DFT results

* Ca2ZnAs2 (Cmc21): GGA-PBEsol (remark: doubtful) mean electronic dielectric constant ε_∞ 11.00, zero-frequency electronic refractive index (directional average) 3.317
* CaBiO3 (R3): N12 mean electronic dielectric constant ε_∞ 5.058, zero-frequency electronic refractive index (directional average) 2.249, Δn (n_e − n_o) -0.004
* HgLiFrTeSe (C222₁): r2SCAN+D3(BJ) (remark: doubtful) mean electronic dielectric constant ε_∞ 6.231, zero-frequency electronic refractive index (directional average) 2.496
* plumbous chloride (P2₁/m): r²SCAN mean electronic dielectric constant ε_∞ 4.036, zero-frequency electronic refractive index (directional average) 2.009 [measured: PbCl2 (Pnma): electronic permittivity 4.5 (square of refractive index); PbCl2 (cotunnite, Pnma): refractive index 2.217 (at 589 nm, natural mineral)]
* HfHgF₆ (R3̄): GGA-PBEsol mean electronic dielectric constant ε_∞ 2.400, zero-frequency electronic refractive index (directional average) 1.549
* BaLiP (P6̄m2): GGA-PBEsol (remark: doubtful) mean electronic dielectric constant ε_∞ 9.597, zero-frequency electronic refractive index (directional average) 3.098
* MgSiO3 (Ibam): r²SCAN mean electronic dielectric constant ε_∞ 2.292, zero-frequency electronic refractive index (directional average) 1.514 [measured: MgSiO3 (Pbca): electronic permittivity 2.76 (along a, 60 K, polarised infrared reflectance); MgSiO3 (clinoenstatite, P21/c): refractive index 1.66 (at 589 nm)]
* RuLuRbH₆ (F4̄3m): r2SCAN+D3(BJ)-ATM mean electronic dielectric constant ε_∞ 4.922, zero-frequency electronic refractive index (directional average) 2.219, Δn (n_e − n_o) 0.000
* MgRaPH (P3m1), -1% equibiaxial strain in (0001): AK13 mean electronic dielectric constant ε_∞ 5.570, zero-frequency electronic refractive index (directional average) 2.360, Δn (n_e − n_o) -0.047
* In₂CsFrS₄ (C2): GGA-PBEsol mean electronic dielectric constant ε_∞ 4.037, zero-frequency electronic refractive index (directional average) 2.009
* scheelite scandium orthovanadate, +2% biaxial strain in (110), no Poisson relaxation: r2SCAN+D3(BJ)-ATM mean electronic dielectric constant ε_∞ 5.460, zero-frequency electronic refractive index (directional average) 2.337
* KRbH₂Cl₄ (I422): LDA mean electronic dielectric constant ε_∞ 2.575, zero-frequency electronic refractive index (directional average) 1.605, Δn (n_e − n_o) -0.127
* Na2CdGeSeS3 (Cm): r²SCAN mean electronic dielectric constant ε_∞ 5.131, zero-frequency electronic refractive index (directional average) 2.265
* ZrNaO₃ (C2/m): GGA-PBEsol mean electronic dielectric constant ε_∞ 3.875, zero-frequency electronic refractive index (directional average) 1.969
* ZnBeTeSe (Pmc2₁): PBEsol+D3(BJ) mean electronic dielectric constant ε_∞ 7.496, zero-frequency electronic refractive index (directional average) 2.738
* Ga₂In₃Sc₃N₈ (P2/m): GGA-PBEsol mean electronic dielectric constant ε_∞ 9.591, zero-frequency electronic refractive index (directional average) 3.097